[r²SCAN+rVV10] spinel ZnGa2O4: m*_DOS,e = 0.27 m_0, m*_DOS,h = 13.06 m_0, minimum CB to CB+1 separation ΔE_min around the CBM = 3.50 eV, lightest principal electron mass = 0.27 m_0, m*e along the heaviest axis = 0.27 m_0, magnitude of the exchange splitting of the conduction band edge = 0.00 eV
[r²SCAN] Ba2W2N5 [P21/c]: atomic volume = 20.7 A^3/atom
[r²SCAN] MnNiSi [Pnma]: elongation of the crystal's equilibrium form = 1.01, flatness of the minimum-surface-energy crystal shape = 1.04, dominant facet family's share of the equilibrium crystal shape (ECS) area = 34 %, mean surface energy of the equilibrium morphology = 1.896 J/m2, formation energy ΔEf for a 5 nm crystallite = -0.349 eV atom⁻¹, sphericity of the Wulff shape = 0.95
[PBE0] Ba4CaMgSi8B4O28 [Cm]: formation energy from the elements = -2.99 eV atom⁻¹
[r²SCAN] RbUO3 [Pm-3m]: formation energy from the elements = -3.18 eV atom⁻¹; vs measured: formation enthalpy -1521 kJ/mol, or -3.153 eV/atom (298.15 K, solution calorimetry)
[the study of a defect (r²SCAN, against HSE06's band edges)] Cu2ZnSiTe2Se2 [C2], Sb on Te's site: formation energy of the defect with the Fermi level at mid-gap, under growth conditions that favour it = 0.97 eV
[HSE06] NaCuTiS3 [Pnma]: calculated energy band gap = 0.96 eV
[r²SCAN+rVV10] Cu2MgSiSe3S [Cm]: net magnetization = 0.00 Bohr magnetons per atom